compound; symmetry; case; method; calculated band gap [eV]; expt.
LaCo₂SiAs; I4mm, #107; -; PBEsol; 0.00; -
CsYIn2Br6; R3; -; HISS; 4.19; -
Y₃Sc₃PtSi₂; P-62m, #189; -; HSE12; 0.00; -
MgCdSeS; Pc, #7; -; optPBE-vdW; 1.52; -
Ba₃NF₃; Pm-3m, #221; -; HSE06; 1.55; -
NaAgO₂; C2/c, #15; -; r²SCANh; 2.30; -
CsSrTlCl6; P312; -; r2SCAN; 3.06; -
TiZrVSe₆; R3, #146; keeping the TiZrSnSe₆ lattice; optB88-vdW; 0.00; -
CdHg3ZnS5; R3m; at 1 GPa; r²SCAN50; 3.37; -
RbLiCdS2; I-4m2; -; DD-RSH-CAM; 3.91; -
orthorhombic VIr; -; -; HSE06; 0.00; -
La2AlNiO6; C2/m; -; HSE06; 2.22; -
PdGe₂TeS₄Se; P1, #1; keeping the PdPt₂TeS₄Se lattice; HSE06+D3(BJ); 0.00; -
hexagonal diamond silicon; -; -0.5% [0001] uniaxial strain; HSE06; 0.97; unstrained Si (4-layer polytype, P63/mmc): band gap 1.2 eV (optical transmission)
copper gallium diselenide; I-42m, #121; -; WC; 1.16; CuGaSe2 (chalcopyrite, I-42d): band gap 1.68 eV (300 K)
Ba₂SrHf₂O₇; I4/mmm, #139; -; HISS+SOC; 5.86; -